Calculated properties

[SevenNet-l3i5 (machine-learned potential)] ZrBeSi (P63/mmc, hexagonal), Be_Si^{0}, relative to the pure elements, supercell of 24 atoms: energy of formation = 1.32 eV
[DFT-PBE] NiPtCo2Al8 (P422, tetragonal): average volume per atom = 14.7 A^3/atom
[vdW-DF2] TaMoC2 (Imm2, orthorhombic): N(E) within ~0.2 eV of E_F = 0.590 states/eV per atom, average Fermi velocity = 3.334 10⁵ m/s
[DFT-PBE] Li2HfF6 (P-31m, trigonal): average volume per atom = 11.5 A^3/atom; vs measured: volume = 11.06 Å³/atom (293 K, diffraction)
[revPBE] (10-10)-oriented MoIr surface (R-3m, rhombohedral), 3.9 Å slab: electron work function = 4.11 eV
[DFT-r2SCAN] Al2SeS (P-3m1, trigonal), nanosheet, 1L nanosheet (remark: doubtful: it includes the strain energy of another functional's geometry): E_form = -0.92 eV/atom
[DFT-HSE06] IrPtSi2, (100) film, about 7 Å thick (on the ordered crystal's own axes): calculated energy gap = 0.00 eV
[DFT-r2SCAN] NbW2Mo2 (I4mm), Pb substituting for Mo (next to 4 Nb and 4 W), 25% Pb: N(E) within ~0.4 eV of E_F = 0.698 states/eV per atom
[rev-vdW-DF2] GeSi3 (Pmm2), under +1% of biaxial strain in the (100) plane ({110} on the underlying cubic axes): calculated largest E_g near the Fermi energy = 0.284 eV, calculated HOMO-LUMO gap = 0.284 eV
[DFT-PBE] CoNiSi4 (R-3m, rhombohedral), Co_i^{0}, 24 atoms/cell: N(E) within ~0.4 eV of E_F = 0.214 states/eV per atom
[DFT-PBE] TaRu (R-3m): N(E) within ~0.4 eV of E_F = 1.096 states/eV per atom
[rev-vdW-DF2] CoO8I2 (R-3, rhombohedral), nanosheet, 2-layer stack: highest spin moment of any atom = 0.074 μB
[HSE06@PBE] (10-10)-oriented hexagonal CdSe surface, 7.4 Å slab: electron affinity (EA) = 4.11 eV; vs measured: CdSe (wurtzite, P63mc): electron affinity = 4.95 eV (300 K)
[DFT-PBEsol] Hf2V2CN3 (C2/m), (010) surface, 6.1 Å film: ⟨d_NN⟩ = 2.021 angstrom, z_max − z_min of the slab's atomic positions = 4.746 angstrom, shortest nearest-neighbor distance = 1.921 angstrom
[DFT-PBEsol] (11-20)-oriented HgZnSe2 surface (P3m1, trigonal), 6.2 Å slab: surface energy = 0.23 J m-2
[PW91] AlInCO (P3m1, trigonal): calculated energy gap = 0.00 eV
[PBE+D3(BJ)] Mg3B2S6 (Pnnm, orthorhombic): calculated energy gap = 1.78 eV
[DFT-PBE] (010)-oriented HfTaNbC3 surface (Imm2, orthorhombic), 9.0 Å slab: N(E) within ~0.2 eV of E_F = 0.220 states/eV per atom
[PBE+D3(BJ)] NbSnS2Se2 (P3m1, trigonal), S_Sn^{0}, 24 atoms/cell: N(E) within ~0.4 eV of E_F = 0.339 states/eV per atom
[DFT-PBEsol] Sn4Ge2HfSiO16 (Fmmm, orthorhombic) (remark: doubtful: it includes the strain energy of another functional's geometry): E_form = -2.02 eV/atom
[DFT-r2SCAN] IrPt2Pd2Ni3Si4 (Pm, monoclinic): N(E) within ~0.4 eV of E_F = 0.276 states/eV per atom
[PET-OMat-S (machine-learned potential)] InAl4P3As2 (Cm): compression modulus = 71 GPa
[PET-MAD-S 1.6 (machine-learned potential)] SnGe4 (Cm), neutral Sn vacancy, 30-atom cell, Ge-rich: energy of formation = 2.68 eV
[DFT-PBE] (001)-oriented orthorhombic Ti3Sn surface, 9.5 Å slab: surface energy = 1.55 J m-2
[DFT (LDA)] TaRu2Al (P4/mmm) (remark: doubtful: it includes the strain energy of another functional's geometry): E_form = -0.62 eV/atom
[rev-vdW-DF2] LiSbO2 (P4mm, tetragonal), nanosheet, 3-layer stack (remark: doubtful): electron affinity (EA) = 3.59 eV
[revPBE] HfSnO4 (Cmmm, orthorhombic), Hf_Sn^{0}, relative to the pure elements, supercell of 24 atoms (remark: doubtful: it includes the strain energy of another functional's geometry): energy of formation = -5.26 eV
[DFT (LDA)] BiSbSeTe2 (P21/m, monoclinic), nanosheet, 1L nanosheet: electron affinity (EA) = 4.49 eV
[r2SCAN+D3(BJ)] InGaTe2 (P3m1), Br substituting for Te (site 5 of 6), 16.7% Br: calculated HOMO-LUMO gap = 0.000 eV
[DFT-PBEsol] (001)-oriented W2Mo surface (I4/mmm, tetragonal), 9.4 Å slab: ⟨d_NN⟩ = 2.648 angstrom, z_max − z_min of the slab's atomic positions = 7.529 angstrom, shortest nearest-neighbor distance = 2.616 angstrom
[DFT (LDA)] PbBr2 (Cmce, orthorhombic), nanosheet, 1L nanosheet: calculated lowest direct bandgap = 3.110 eV; vs measured: bulk PbBr2 (Pnma): optical gap = 3.97 eV (8 K, polarized reflectance)
[DFT-PBEsol] Zn3InAlO6 (R3m), neutral O vacancy (site 4 of 6), 33-atom cell, from the pure elements: energy of formation = 6.05 eV